Benchmark for NdScGe (I4/mmm)

Lattice constant c
- calculated, DFT-PBEsol: 15.83 Å
- experiment: 15.813 Å (single crystal, single-crystal X-ray diffraction)

Lattice constant a
- calculated, DFT-PBEsol: 4.244 Å
- experiment: 4.312 Å (single crystal, single-crystal X-ray diffraction)